Compound	Symmetry	System	Theory	Remark	Calculated energy band gap [eV]	observed
MgCuP	Pnma	-1% biaxial strain in the (100) plane	PBE+D3	-	0.00	-
GeSi3O8	Cmmm	-1.5% biaxial strain in the (010) plane	PBEsol+D3(BJ)	-	3.87	-
α-MoCl₃	C2/m	(001) in-plane biaxial strain of -3.6%, no out-of-plane cell relaxation	rVV10	-	1.20	-
YScInN3	Imm2	+5.4% shear strain between [001] and [100]	HSE06	-	2.27	-
orthorhombic Al₄Sb₃Bi	Pmm2	-	PBEsol	-	0.90	-
monoclinic Sn₄SSeTe₂	Pm	-	LDA	doubtful: the gap is so narrow that the bands may be crossed or inverted	0.10	-
tetragonal WSi2	I4/mmm	-2.4% uniaxial strain along [110]	LAK	-	0.00	WSi2 (hexagonal, P6222): band gap 0.4 eV (film, from temperature dependence of resistivity, resistivity versus temperature)
purple plague (AuAl₂)	Fm3̄m	uniaxial strain ∥ [111]: -0.5%	LDA (VWN)	-	0.00	unstrained AuAl2 (Fm-3m): band gap 0 eV (a metal, no gap)
trigonal Cu₂InGaO₄	P3̄m1	+1.5% [0001] uniaxial strain, lateral dimensions fixed	PBEsol	-	0.34	-
ω-Ta	-	-	LDA (VWN)	-	0.00	Ta (Im-3m): band gap 0 eV (a metal, no gap)
monoclinic ordered Hf₀.₂₅Zr₀.₇₅O₂	Pm	in the HfV₃O₈ lattice	SCAN	-	5.21	-
hexagonal InAlS₃	P6₃/mmc	-	r²SCAN	-	1.81	-
Zn2SSe	P-4m2	-	GW (G₀W₀@PBE)	-	2.29	-
rhombohedral MoS₂	-	at p = 1.5 GPa	HSE06@PBE	-	1.13	-
tetragonal SnPbSeTe	P4/mmm	uniaxial strain ∥ [001]: +1.5%	LDA	-	0.00	-
rhombohedral Fe₂Co₄InAl	R3̄m	+3.6% equibiaxial strain in (0001)	PBE	-	0.00	-
rhombohedral NaLiNb₂O₆	R3	+2.25% shear, axes [0001] and [11̄00]	HSE06@PBE	-	5.05	-
quartz (SiO₂)	P3₁21	+1.2% equibiaxial strain in (0001)	PW91	-	5.71	unstrained SiO2 (quartz, P3121): band gap 9.0 eV (approximate)
trigonal Ge₂SbInTe₅	P3m1	20% unlike-species pairs, P3m1 ordering	HSE06	-	0.43	-
tetragonal BaSrZr₂O₆	P4/mmm	+1.2% equibiaxial strain in (001)	PBE	-	3.09	-
monoclinic NaCrO₂	C2/m	uniaxial strain ∥ [001]: +3%	PBEsol	-	1.44	-
Hf2GeSiO8	I-4m2	-	PBEsol	-	4.80	-
sulvanite Cu₃VS₄	-	-	HSE06	-	2.10	optical gap 1.3 eV (at an unstated temperature, by infrared absorption)
tetragonal Nb₃P	I4̄2m	in the Mo₃P lattice	PBE	-	0.00	unstrained Nb3P (Ti3P type (tP32), P42/n): band gap 0 eV (a metal, no gap)